DFT results

MACE-MPA-0 (machine-learned potential) predicts that YLuSi2O7 (space group C2/m) has a volume of 13.1 Å³ per atom.

r2SCAN gives NbTa$_2$TiC$_4$ (space group C2/m) (+2% [100] uniaxial strain) a volume of 11.1 Å³ per atom.

PBEsol gives GaScN$_2$ (space group R$\bar{3}$m) a volume of 10.3 Å³ per atom.

PBEsol gives CrMoLi$_4$O$_8$ (space group Amm2) a volume of 11.2 Å³ per atom.

PBEsol predicts that HfCuPbO$_4$ (space group I4mm) has a volume of 13.1 Å³ per atom.

PBE gives fcc Ir (external pressure of 5 GPa) a volume of 14.3 Å³ per atom. When Ir (Fm-3m) at ambient pressure is measured, the volume is 14.15 Å³/atom (diffraction).

CHGNet 0.3.0 (machine-learned potential) predicts that Ca2AuAs (space group Fm-3m) (-1.5% biaxial strain in the (110) plane) has a volume of 24.0 Å³ per atom.

PBE predicts that ZnAgZrC$_2$ (space group I$\bar{4}$m2) has a volume of 19.1 Å³ per atom.